Computed values

Q: What does PBEsol give for Al2SnTe (I-42d)?
A: The θ_D^el is 252.1 K.

Q: What does PBEsol give for Ga3AlSb3N (Pmm2)?
A: The θ_D^el is 279.5 K.

Q: What does PBEsol give for Y2Cu2Ga (Cmmm)?
A: The θ_D^el is 261.1 K.

Q: What does PBEsol give for Ba4N2BrI (R-3m)?
A: The θ_D^el is 195.8 K.

Task: estimate the r2SCAN result for BaMg2P2 (Fddd).
Answer: θ_D^el 298.5 K

Q: What does PBEsol give for Ba2AlNbO6 (Fm-3m)?
A: The θ_D^el is 568.4 K.

Task: estimate the PET-OMAD-S (machine-learned potential) result for MoP (Pnma).
Answer: θ_D^el 544.6 K
Measurements on MoP (hexagonal WC-type, P-6m2) find a Debye temperature of 573 K (single crystal, calorimetric, specific heat).

Task: estimate the PBEsol result for BeCd2ZnTe4 (R3m).
Answer: θ_D^el 195.9 K

Task: estimate the PBEsol result for MgSr2Zn (Fm-3m).
Answer: θ_D^el 214.2 K

Q: What does PBEsol give for ZnSiO3 (R3c)?
A: The θ_D^el is 831.4 K.

Task: estimate the PBEsol result for YAlTe3 (P21/m).
Answer: θ_D^el 136.9 K

Q: What does HISS give for MgHg2ZnTe4 (R3m)?
A: The θ_D^el is 174.0 K.